First-principles data

When Ti₃Nb₂Ru₅ in P2/m is calculated with MACE-MPA-0 (machine-learned potential), the formation energy is -0.54 eV/atom.
When MgZn3S4 in Pmm2 is calculated with LAK, the formation energy is -1.26 eV/atom.
We ran PBEsol on La₃BiAl₂O₉ in P4/mmm (remark: doubtful: it includes the strain energy of another functional's geometry) and found that its formation energy is -2.73 eV/atom.
We ran PBEsol on Co₃Ag in Pmmm and found that its formation energy is 0.28 eV/atom.
When KEuSb₃ in Fddd is calculated with PBE+U, the formation energy is -0.54 eV/atom.
We ran r2SCAN+rVV10 on MoSeTe in P6̄m2 (remark: doubtful: it includes the strain energy of another functional's geometry) and found that its formation energy is -0.49 eV/atom.
When Cd6S3SeTe2 in P3m1 is calculated with PET-OMat-S (machine-learned potential), the formation energy is -0.55 eV/atom.
When LaLuO3 in P3m1 is calculated with PBEsol, the formation energy is -3.59 eV/atom.
We ran PET-MAD-S 1.6 (machine-learned potential) on HfWNbN₃ in Imm2 and found that its formation energy is -1.01 eV/atom.
When SnSi₅ in I4̄m2 is calculated with PET-MAD-S 1.6 (machine-learned potential), the formation energy is 0.09 eV/atom.
When FePt in Pm3̄m is calculated with LDA (remark: not the ground state), the formation energy is 0.06 eV/atom. In experiments on FePt (P4/mmm), the formation enthalpy is -45.9 kJ/mol (give or take 0.02).
We ran SevenNet-0 (machine-learned potential) on La₂AlRuO₆ in R3̄ and found that its formation energy is -2.70 eV/atom.